First-principles data

Within vdW-DF2, As2O8Zn3 [C2/c, no. 15] is found to have a calculated smallest direct gap of 2.248 eV.
Al2GaN6Sc3 [Cm, no. 8] was studied in PBEsol (remark: doubtful), where its hole mass (harmonic mean over directions) equals 4.938 m_e.
Within PBEsol, MoPt2Si3 [Pmc21, no. 26] (+2% uniaxial deformation along [100]) is found to have a density of states within about 0.4 eV of the Fermi level of 0.209 states/eV per atom, an energy relative to the unstrained cell of 4.157 meV/atom and a uniaxial stress, positive in tension of 4.548 GPa.
Within r2SCAN, CdMg2Se5Zn2 [Imm2, no. 44] is found to have a hole mass (harmonic mean over directions) of 0.477 m_e.
MoS8W3 [Imm2, no. 44] was studied in PBE+D3(BJ), where its volume equals 17.4 Å³/atom.
Ti2TaNbN4 [P2/m] (at 4 GPa) was studied in vdW-DF-cx, where its density of states within about 0.2 eV of the Fermi level equals 0.414 states/eV per atom.
Within PBE, CoO2Pt delafossite is found to have a lattice constant a of 2.853 Å, a lattice constant c of 17.91 Å, a density of 11.29 g/cm³ and a mean distance to the nearest neighbour of 1.938 Å. As measured, CoO2Pt (R-3m) has a = 2.82, c = 17.8 Å (delafossite).
GaIn2N4Sb [P3m1, no. 156] was studied in MACE-MPA-0 (machine-learned potential), where its lowest optical phonon at the zone centre (negative if imaginary) equals 40.41 cm⁻¹.
Within SevenNet-0 (machine-learned potential), Al2GaInO6 [R3, no. 146] is found to have a shear modulus (Hill average) of 80.68 GPa, a Young's modulus (Hill average) of 211.2 GPa, an elastic constant C11 of 339.0 GPa, an elastic constant C12 of 152.0 GPa, an elastic constant C13 of 101.1 GPa and an elastic constant C33 of 288.2 GPa.
HfO9Sn2Sr3 [P4/mmm, no. 123] was studied in PBE, where its volume equals 14.0 Å³/atom.
Within r2SCAN, SnGeSiN4 [Cm] is found to have an energy of formation of -0.19 eV/atom.
AlGa2N4Y [Pm, no. 6] (+0.8% uniaxial deformation along [100]) was studied in PET-OMat-S (machine-learned potential), where its energy relative to the unstrained cell equals 0.422 meV/atom and its uniaxial stress, positive in tension equals 1.389 GPa.